DFT results

According to rMS-RPBEl, Bi2O2Te (I4/mmm) has a theoretical energy gap of 0.00 eV.

According to r²SCAN, the (010) surface of Cd2HgSeTe2 (Cm) (6.8 Å film) has a theoretical energy gap of 1.56 eV.

According to PBEsol, the (100) surface of Cs3TaO4 (I-42m) (9.2 Å film) has a theoretical energy gap of 2.47 eV.

According to N12, monoclinic NiFe2Se4(001) (C2/m) (15.6 Å film) has a theoretical energy gap of 0.00 eV.

According to r²SCAN, orthorhombic PtPd2Cu(001) (Cmcm) (9.6 Å film) has a theoretical energy gap of 0.00 eV.

According to PBEsol, tetragonal Ti5Ru4Rh(110) (P4/mmm) (8.6 Å film) has a theoretical energy gap of 0.00 eV.

According to HISS, a two-dimensional structure of monoclinic InSbSe (Pm) (4 layers) has a theoretical energy gap of 0.82 eV.

At the PBEsol+D3(BJ) level, the (0001) surface of Au (R-3m) (4.8 Å film) shows a theoretical energy gap of 0.00 eV. When bulk Au (Fm-3m) is measured, the band gap is 0 eV (a metal, no gap).

At the PBEsol level, rhombohedral PtCu6 (R-3) shows a theoretical energy gap of 0.00 eV.

According to HSE06, monoclinic Ni2Ge3O8 (C2/m) has a theoretical energy gap of 4.05 eV.

At the HISS level, orthorhombic W2Si(010) (Fddd) (6.3 Å film) shows a theoretical energy gap of 0.00 eV.

According to PBEsol, monoclinic Y3Sc3In2N8 (P2/m) has a theoretical energy gap of 0.70 eV.